{"compound": "SmPO4", "space_group": "P21/c", "method": "HSE", "high-frequency dielectric constant": 3.17}
{"compound": "B2 HfRu", "method": "HSE", "E_form [eV per atom]": -1.04, "experiment": "formation enthalpy -183.6 kJ/mol, or -0.9514 eV/atom (calorimetry)"}
{"compound": "orthorhombic AlO(OH)", "space_group": "Pmn2_1", "method": "vdW-DF3-opt2", "E_form [eV per atom]": -2.45, "experiment": "AlO(OH) (boehmite, Cmcm): formation enthalpy -990.4 kJ/mol (298.15 K)"}
{"compound": "Ti2InC MAX phase", "method": "rVV10", "E_form [eV per atom]": -0.62}
{"compound": "YBCO (Ba2YCu3O7)", "method": "r2SCAN+U", "v_L [km s⁻¹]": 5.69, "shear-wave speed [km s⁻¹]": 3.17, "Debye temperature (Θ_D) [K]": 437, "experiment": "longitudinal speed of sound 4.2 km/s (ceramic, 300 K), transverse speed of sound 2.6 km/s (ceramic, 300 K), Debye temperature 375 K (calorimetric)"}
{"compound": "YAG (Y3Al5O12)", "space_group": "Ia-3d", "method": "HSE", "remark": "without LO-TO splitting", "highest-frequency Γ mode without LO–TO splitting [cm^-1]": 871, "experiment": "highest zone-centre phonon 857 cm⁻¹ (garnet, powder, 300 K, Raman spectroscopy)"}
{"compound": "USi2", "space_group": "I41/amd", "method": "RPBE", "volume per atom [A^3/atom]": 18.5, "experiment": "volume 18.14 Å³/atom (diffraction)"}
{"compound": "tetragonal Na3WO4Cl", "space_group": "P4/nmm", "method": "vdW-DF-cx", "volume per atom [A^3/atom]": 17.0, "experiment": "volume 16.83 Å³/atom (293 K, diffraction)"}